Crystal	Symmetry	experimental value	Theory	Mean atomic volume [A^3/atom]
CaF2	Fm-3m	volume 13.59 Å³/atom (298 K, diffraction)	DFT (r2SCAN)	13